DFT results

We ran r²SCAN on Zr6PtSb2 (P-62m) (+3.6% biaxial strain in the (11-20) plane) and found that its average volume per atom is 22.9 Å^3/atom. We ran HSE06 on CsPbI3 (Cmcm) and found that its average volume per atom is 47.7 Å^3/atom. Experiment gives CsPbI3 (Pnma) a volume of 44.39 Å³/atom (293 K, diffraction). When HgSnCl6 (R-3) is calculated with PET-MAD-S 1.6+D3(BJ) (machine-learned potential), the average volume per atom is 24.7 Å^3/atom. When Sc2RuIr (P4/mmm) is calculated with PET-OMAD-S (machine-learned potential), the average volume per atom is 16.0 Å^3/atom. When NbTa4Mo (P3m1) is calculated with r²SCAN, the average volume per atom is 17.6 Å^3/atom. We ran HSE06 on Mg2InGa (P4/mmm) and found that its average volume per atom is 20.9 Å^3/atom. We ran HSE06 on SbAlPAs (R3m) and found that its average volume per atom is 27.0 Å^3/atom. We ran r²SCAN on Ba2RhPd (R3m) and found that its average volume per atom is 38.0 Å^3/atom.